Sr2Cu2ThSe5 (No. 12); strained cells' stresses (r²SCAN+rVV10); longitudinal modulus, as AMSET was given it 85 GPa
Li2P2S6 (No. 12); r²SCAN+rVV10; volume 20.4 Å³/atom; vs observed: volume 20.67 Å³/atom (diffraction)
Ni2CuB (No. 63); r2SCAN; shear modulus 71 GPa; Young's modulus 192 GPa
Sm4Ni3Rh (No. 25); r2SCAN; volume 21.1 Å³/atom
IrVO5 (C2/c); r²SCANh; calculated band gap 0.91 eV
Ra2CoO3 (No. 71); r²SCAN+rVV10, with HSE06's ε∞; highest vibration at Γ, with the longitudinal shift 643 cm⁻¹; total width of the hyperbolic ranges 415 cm⁻¹
scheelite-type AgReO4(112) surface; r²SCAN+rVV10; surface energy 0.41 J/m2
Fe13Ir3 (No. 221); PBEsol; phonon-limited resistivity at 300 K along the best direction 15.91 μΩ cm; mean spin polarisation of a current that phonons alone scatter 14 %; size of the mean spin polarisation of a current that phonons alone scatter 14 %; largest spin polarisation along any direction of a current that phonons alone scatter 14 %
La4Ge2Bi (No. 122); r2SCAN (remark: the magnetic order is undecided); largest atomic moment 0.07 μB; magnetisation 0.04 T; size of the spin polarisation at Fermi level 33 %; lead of parallel spins over the best other order 2 meV per magnetic atom
MgSb2(211) surface (No. 98); r2SCAN (remark: may be polar); surface energy 0.48 J/m2
Mg2CdTeSe2 (No. 36); r²SCAN+rVV10; lattice thermal conductivity along a at 300 K by the Boltzmann equation in r2SCAN 3.89 W/(m K); lattice thermal conductivity along b at 300 K by the Boltzmann equation in r2SCAN 4.28 W/(m K); lattice thermal conductivity along c at 300 K by the Boltzmann equation in r2SCAN 5.03 W/(m K); free path beyond which half of the heat is carried at 300 K by the Boltzmann equation in r2SCAN 89.6 nm; mean lattice thermal conductivity with one isotope of each element at 300 K by the Boltzmann equation in r2SCAN 4.51 W/(m K); share of the heat-carrying phonons' scattering that is by four-phonon collisions at 300 K by the Boltzmann equation in r2SCAN 15.0 %
ZnGaON (No. 26); an optimally tuned hybrid (PBE-based, with a spin-orbit correction); calculated excess of the least direct gap over the band gap, by the optimally tuned hybrid 0.03 eV
half-Heusler NbCoSn; r2SCAN; net magnetic moment 0.00 μB/atom
MgIn2N2 (No. 166); HSE06; calculated least direct gap 1.08 eV
Zn2OS (No. 122); HSE06; lattice thermal conductivity along a at 300 K by the Boltzmann equation in HSE06 20.05 W/(m K); lattice thermal conductivity along b at 300 K by the Boltzmann equation in HSE06 20.05 W/(m K); lattice thermal conductivity along c at 300 K by the Boltzmann equation in HSE06 20.96 W/(m K); free path beyond which half of the heat is carried at 300 K by the Boltzmann equation in HSE06 184.1 nm; mean lattice thermal conductivity with one isotope of each element at 300 K by the Boltzmann equation in HSE06 21.37 W/(m K); share of the heat-carrying phonons' scattering that is by four-phonon collisions at 300 K by the Boltzmann equation in HSE06 9.8 %
Fe6CoGe (No. 123); r2SCAN; formation energy -0.07 eV/atom
GaVO4 (No. 63); harmonic phonons in HSE06 (as a correction to r²SCAN's); mean phonon frequency by HSE06 422 cm⁻¹; zero-point energy by HSE06 78.5 meV per atom; lowest phonon among the waves that double the cell (negative if imaginary) by HSE06 91 cm⁻¹; top of the phonon spectrum by HSE06 1064 cm⁻¹; root-mean-square displacement of O along one axis at 0 K by HSE06 0.0554 Å; mean force constant of O by HSE06 272 N/m
Li3YSb2 (P-3m1); r2SCAN; calculated least direct gap 1.15 eV
In3VO6 (No. 206), gap: own, wavelength: 589, thickness: 30; r²SCAN+U; calculated height of the onset of absorption above the band gap 1.50 eV; calculated Kane energy of the transition across the least direct gap 0.00 eV; refractive index at 589 nm 2.24; birefringence at 589 nm 0.000
Zr4CuGa (No. 124); r2SCAN (remark: the magnetic order is undecided); net magnetic moment 0.15 μB/atom
Janus SnSeS; Boltzmann equation in r²SCAN+rVV10; share of the lattice thermal conductivity that is tunnelling between modes at 300 K by the Boltzmann equation in r2SCAN 1.00 %; ratio of the best direction's lattice thermal conductivity to the worst's at 300 K by the Boltzmann equation in r2SCAN 6.40; lattice thermal conductivity in its worst direction at 300 K by the Boltzmann equation in r2SCAN 1.87 W/(m K); mean width of the phonons, as a share of their frequency, at 300 K by the Boltzmann equation in r2SCAN 2.10 %; mean lattice thermal conductivity in r2SCAN with dispersion forces at 300 K 8.6 W/(m K)
Ge2SeS (P21/m); r²SCAN+rVV10; density 4.77 g/cm³; energy above competing phases 30 meV/atom; cohesive energy 3.70 eV/atom
La2Si3O9 (No. 176); PBE0; net magnetic moment 0.00 μB/atom
Mo4N3 (No. 44); r2SCAN; bulk modulus 356 GPa
Mn2Sb2O7 (Fd-3m); r2SCAN; largest atomic moment 4.28 μB; magnetisation 0.00 T; lead of parallel spins over the best other order -11 meV per magnetic atom
C40 NbGe2; r2SCAN; formation energy -0.33 eV/atom; vs observed: formation enthalpy -87.1 kJ/mol (hexagonal, 298 K, derived from disproportionation temperature and thermodynamic data)
Ba2Mg3F10 (C2/m), (100) surface; r2SCAN; ionization energy 8.06 eV
BaCrTeO6 (C2), (11-1) surface; r2SCAN (remark: may be polar); surface energy 0.64 J/m2
RhIn2Si2 (C2/m); r2SCAN; shear modulus 26 GPa; Young's modulus 71 GPa
MnFeSn4 (I422); r2SCAN; chroma C* 0.0; lightness L* 83; redness a* 0.00; yellowness b* 0.0; least plasma energy over polarisations 2.69 eV; ratio of the second-greatest to the greatest of the three principal plasma energies 0.88
ScB12 (Fm-3m); r²SCAN, harmonic; lowest optical phonon at Γ (negative if imaginary) by r2SCAN -58 cm⁻¹; highest phonon at Γ without the LO shift by r2SCAN 1108 cm⁻¹; lowest phonon among the waves that double the cell (negative if imaginary) by r2SCAN 123 cm⁻¹; most imaginary phonon (negative, or 0 if there is none) by r2SCAN -58 cm⁻¹; top of the phonon spectrum by r2SCAN 1108 cm⁻¹
Al2GeTe (I-42d); r²SCAN+rVV10; lattice thermal conductivity along a at 300 K by the Boltzmann equation in r2SCAN 23.39 W/(m K); lattice thermal conductivity along b at 300 K by the Boltzmann equation in r2SCAN 23.39 W/(m K); lattice thermal conductivity along c at 300 K by the Boltzmann equation in r2SCAN 21.54 W/(m K); free path beyond which half of the heat is carried at 300 K by the Boltzmann equation in r2SCAN 357.1 nm; mean lattice thermal conductivity with one isotope of each element at 300 K by the Boltzmann equation in r2SCAN 24.02 W/(m K); share of the heat-carrying phonons' scattering that is by four-phonon collisions at 300 K by the Boltzmann equation in r2SCAN 9.3 %